| compound | symmetry | theory | result | experiment |
|---|---|---|---|---|
| CuAu-ordered AlGaAs2 | P-4m2 | DD-r2SCANH with spin-orbit coupling | calculated E_gap 1.85 eV | - |
| Pt2GaSb (platinum gallium antimonide) | P-6m2 | DFT-r2SCAN | average volume per atom 18.9 Å³ per atom | - |
| Zr7O11N2 | P1 | DFT-r2SCAN | bulk modulus 205 GPa | - |
| Ti5Si3 | P63/mcm | DFT-PBEsol | bulk modulus 150 GPa | bulk modulus = 140 GPa (single crystal, Hill average of elastic constants measured by resonance) |
| Sc3Bi2Te (scandium bismuth telluride) | P6_3/mmc | DFT-r2SCAN | average volume per atom 26.7 Å³ per atom | - |
| BaSr2Ca2F10 (barium strontium calcium fluoride) | R-3m | DFT-r2SCAN | bulk modulus 74 GPa | - |
| GaAlO3 (gallium aluminum oxide) | R32 | r2SCAN+rVV10 | magnetic moment per atom 0.00 μB/atom | - |
| M'-TaGdO4 | - | DFT-r2SCAN | magnetic moment per atom 0.00 μB/atom | TaGdO4 (C2/c): saturation moment per atom = 1.147 μB (powder, saturating magnetisation at 2 K and 9 T) |